{"formula": "wurtzite beryllium telluride", "sg": "P63mc, No. 186", "case": "uniaxial [11-20] strain of -0.75%", "xc": "GFN1-xTB (tight binding)", "volume per atom [Å3/atom]": 21}
{"formula": "InGaAl2P4", "sg": "Cm, No. 8", "xc": "PET-MAD-S 1.6 (machine-learned potential)", "volume per atom [Å3/atom]": 22}
{"formula": "SnGe", "sg": "I-4m2, No. 119", "xc": "PBEsol", "volume per atom [Å3/atom]": 23}
{"formula": "LaIr3Si2", "sg": "P6/mmm, No. 191", "xc": "optB88-vdW", "volume per atom [Å3/atom]": 17}
{"formula": "CdI2-type hafnium diselenide", "xc": "PBE+D3(BJ)", "volume per atom [Å3/atom]": 24}
{"formula": "PdAs2 (palladium diarsenide)", "sg": "C2/c, No. 15", "measured": "PdAs2 (Pa-3): volume 17.87 Å³/atom (diffraction)", "xc": "PET-OMat-S (machine-learned potential)", "volume per atom [Å3/atom]": 21}
{"formula": "Sn3As4", "sg": "P-43m", "xc": "PBE", "volume per atom [Å3/atom]": 29}
{"formula": "Ba2OI2", "sg": "Ibam", "xc": "PET-MAD-S 1.6 (machine-learned potential)", "volume per atom [Å3/atom]": 36}